{"formula": "lithium peroxide (LiO)", "sg": "P42/mnm", "case": "+1.6% strain along [100], no Poisson relaxation", "xc": "hybrid DFT (HSE06)", "theoretical band gap [eV]": 5.51, "measured": "unstrained LiO (P63/mmc): optical gap 3.0 eV (powder, 295 K, UV/Vis diffuse reflectance)"}
{"formula": "In4NP2As", "sg": "P-4m2", "xc": "CAM-B3LYP", "theoretical band gap [eV]": 2.83}